DFT results

| crystal | symmetry | case | method | remark | result | measured |
|---|---|---|---|---|---|---|
| rhombohedral ScB₄N₅ | R3m | - | MACE-MPA-0 (machine-learned potential) | - | E_f -0.92 eV/atom | - |
| AsNbO4 | Pna21 | +0.8% uniaxial strain along [001] | PBE | doubtful | directionally averaged hole effective mass (harmonic mean) 5.162 mₑ | - |
| orthorhombic SnGe₂Te₃ | Immm | - | PBEsol | - | unit-cell parameter a 4.255 angstrom; b-axis length 6.037 angstrom; c-axis lattice parameter 12.79 angstrom; ρ 6.538 g/cm³; nearest-neighbor distance averaged over all atoms 2.960 angstrom | - |
| rhombohedral CdZnSSe | R3m | - | PBEsol | - | calculated smallest valence-to-conduction band gap at the same k-point 0.539 eV | Cd0.5Zn0.5S0.5Se0.5 (wurtzite, P63mc): band gap 2.45 eV (film, 300 K, optical transmission) |